First-principles data

HSE06 hybrid DFT run on In₆O₁₂SSr₄ [I4̄3m] finished: calculated energy gap = 2.73 eV
DSH run on AgLiP₂Sr₂ [Amm2] finished: calculated energy gap = 1.23 eV
r2SCAN meta-GGA run on HgSe₃Te₃Zn₅ [P3m1], at 0.5 GPa finished: calculated energy gap = 0.75 eV
HSE06 hybrid DFT run on Ba₂O₄Ti [I4/mmm] finished: calculated energy gap = 3.30 eV
HSE06 hybrid DFT run on Ge₃NiPt₂Ti₂Zr [Cm] finished: calculated energy gap = 1.02 eV
MS1 run on Na₂FeC₅N₆H₄O₃ [Pnnm] finished: calculated energy gap = 2.52 eV; vs measured: optical gap 2.5 eV (single crystal, along c, 100 K, polarized absorption)
M06-2X run on C₁₁H₂₀N₂Se₃ [P1] finished: calculated energy gap = 5.23 eV
PBEsol+DMFT run on OTi₂ [P4₂/mnm], on the lattice of Zr2O finished: calculated energy gap = 0.00 eV
GGA-PBEsol run on Mo₃Pd [Pm3̄n], on the lattice of Nb3Pd finished: calculated energy gap = 0.00 eV
HSE06 hybrid DFT run on Au₄Bi₃Ga₃ [P3m1], +1% biaxial strain in the (0001) plane finished: calculated energy gap = 0.00 eV
TPSS run on Ca3TiAl2O9 [P-3m1] finished: calculated energy gap = 0.00 eV
rMS-RPBEl run on U2Ir2Ga [P4/mbm] finished: calculated energy gap = 0.00 eV
revTPSS run on AgCa₂S₄Sb [Imma], Imma order with 62% unlike pairs finished: calculated energy gap = 0.00 eV
HISS run on Ti4S2Te3Se3 [Pm] finished: calculated energy gap = 0.77 eV
HSE06 hybrid DFT run on Al₄AsGaSb₄ [Imm2], at 1 GPa finished: calculated energy gap = 1.37 eV
TASK run on BiNaO₆Pb₂ [C2/m] finished: calculated energy gap = 1.14 eV
HSE06 hybrid DFT run on Cs4Pd2Te3Se [Cmc21], Cm order with 50% unlike pairs finished: calculated energy gap = 1.80 eV
HISS run on Ga6AlAsSb6 [Imm2] finished: calculated energy gap = 1.33 eV
HSE06 hybrid DFT run on GeRh₄TiZn₂ [P4/mmm], P4/mmm order with 100% unlike pairs finished: calculated energy gap = 0.00 eV
WC run on BaCrO4 [I41/a] finished: calculated energy gap = 2.73 eV; vs measured: BaCrO4 (Pnma): band gap 2.63 eV (powder, UV-visible diffuse reflectance)
HSE06 hybrid DFT run on antiperovskite CGaNi₃ finished: calculated energy gap = 0.00 eV
HSE06 hybrid DFT run on SSe₄SnZn₄ [R3m] finished: calculated energy gap = 0.00 eV
TASK run on Sr3Bi2S6 [R-3m] finished: calculated energy gap = 2.20 eV
HSE06 hybrid DFT run on AuCd₂ [Immm] finished: calculated energy gap = 0.00 eV